With GGA-PBEsol, we obtain for beta-silicon nitride (biaxial ε∥ = +1.2%, (0001) plane) (remark: without LO-TO splitting) a top zone-centre optical mode of 1019 cm^-1. Experiment gives unstrained Si3N4 (P63/m) a highest zone-centre phonon of 1047 cm⁻¹ (Raman). With GGA-PBEsol, we obtain for ordered Mg₀.₅Zn₀.₅O in P4mm, no. 99 (uniaxially strained by +0.75% along [001]) (remark: without LO-TO splitting) a top zone-centre optical mode of 603 cm^-1. With GGA-PBEsol, we obtain for AlGaIn₂Sb₄ in P3m1, no. 156 (+2.4% equibiaxial strain in (0001), other strain components zero) (remark: without LO-TO splitting) a top zone-centre optical mode of 293 cm^-1. With DFT-LDA, we obtain for ordered Cd₀.₅Zn₀.₅S in P6̄m2, no. 187 (remark: without LO-TO splitting) a top zone-centre optical mode of 324 cm^-1. Calculations on AsCuK₂ in Cmcm, no. 63 (biaxial ε∥ = -0.75%, (001) plane) with PET-OMAD-S (machine-learned potential) (remark: without LO-TO splitting) yield a top zone-centre optical mode of 278 cm^-1. Calculations on Al₂As₃Ga in P3m1, no. 156 (biaxial ε∥ = +2.4%, (0001) plane) with r²SCAN (remark: without LO-TO splitting) yield a top zone-centre optical mode of 371 cm^-1. With PET-OMAD-S (machine-learned potential), we obtain for Pt₃Zn₇ in Im3̄m, no. 229 (remark: without LO-TO splitting) a top zone-centre optical mode of 246 cm^-1. With PET-MAD-S 1.6 (machine-learned potential), we obtain for a 2D slab of TaS₂ (tantalum(IV) sulfide) (remark: without LO-TO splitting) a top zone-centre optical mode of 367 cm^-1. With Buckingham (force field), we obtain for rutile titania in P4₂/mnm, no. 136 (biaxial ε∥ = +0.75%, (001) plane) (remark: without LO-TO splitting) a top zone-centre optical mode of 848 cm^-1. Experimentally, unstrained TiO2 (rutile, P42/mnm) has a highest zone-centre phonon of 826 cm⁻¹ (Raman-active B2g mode). With BLYP, we obtain for CO₂Ti₂ in I4̄m2, no. 119 (external pressure of 8 GPa) (remark: without LO-TO splitting) a top zone-centre optical mode of 725 cm^-1. With PET-MAD-S 1.6 (machine-learned potential), we obtain for GePtZr in F4̄3m, no. 216 (remark: without LO-TO splitting) a top zone-centre optical mode of 204 cm^-1. With PET-MAD-S 1.6 (machine-learned potential), we obtain for CuInS2 in C2/m (remark: without LO-TO splitting) a top zone-centre optical mode of 272 cm^-1. As measured, CuInS2 (I-42d) has a highest zone-centre phonon of 328 cm⁻¹ (infrared spectroscopy).